TiCoCuAl in Pmmm | MACE-MPA-0 (machine-learned potential) | volume per atom 13 A^3/atom
monoclinic BaSb$_2$ in P2$_1$/m, monoclinic, -1.5% uniaxial strain along [010] | DFT-PBE | volume per atom 36 A^3/atom
orthorhombic SnSi$_2$O$_6$ in C222, orthorhombic | DFT-PBE | volume per atom 17 A^3/atom
hexagonal indium monotelluride in P$\bar{6}$m2, hexagonal | MACE-MPA-0+D3(BJ) (machine-learned potential) | volume per atom 35 A^3/atom [measured: InTe (Fm-3m): volume 29.22 Å³/atom (diffraction)]
orthorhombic ZrPtAl$_2$ in Pmma, orthorhombic | DFT-PBEsol | volume per atom 16 A^3/atom
zinc-blende HgSe in F-43m | DFT-PBEsol | volume per atom 29 A^3/atom [measured: volume 28.07 Å³/atom (diffraction)]
tetragonal ordered BaZr$_{0.5}$Ti$_{0.5}$O$_3$ in P4/mmm, tetragonal | DFT-r2SCAN | volume per atom 14 A^3/atom
monoclinic FeNi$_5$O$_6$ in C2/m, monoclinic, -1% biaxial strain in the (001) plane | DFT-PBE (remark: not the ground state) | volume per atom 9 A^3/atom
orthorhombic ordered W$_{0.5}$Mo$_{0.5}$As$_{0.5}$P$_{0.5}$ in Pmm2, orthorhombic, +3% uniaxial strain along [010] | PET-OMat-S (machine-learned potential) | volume per atom 16 A^3/atom
monoclinic LaZr$_3$Si$_4$ in Pm, monoclinic, -0.75% biaxial strain in the (001) plane | PET-MAD-S 1.6 (machine-learned potential) | volume per atom 19 A^3/atom
tetragonal PbBi$_2$Te$_4$ in I$\bar{4}$m2, tetragonal | DFT-PBE | volume per atom 37 A^3/atom
monoclinic Li$_2$PdO$_2$ in C2/m, monoclinic | DFT-PBE | volume per atom 11 A^3/atom [measured: Li2PdO2 (Immm): volume 10.41 Å³/atom (diffraction)]
rhombohedral NaAgClBr in R3m, rhombohedral, +2% biaxial strain in the (0001) plane | DFT-PBE | volume per atom 25 A^3/atom
Li4CaN2 in I41/amd | DFT-PBEsol | volume per atom 13 A^3/atom
cubic LaZn in Pm$\bar{3}$m, cubic | DFT-PBE | volume per atom 27 A^3/atom [measured: volume 26.37 Å³/atom (diffraction)]
Te3MoO12 in P4/m | MACE-MPA-0 (machine-learned potential) | volume per atom 13 A^3/atom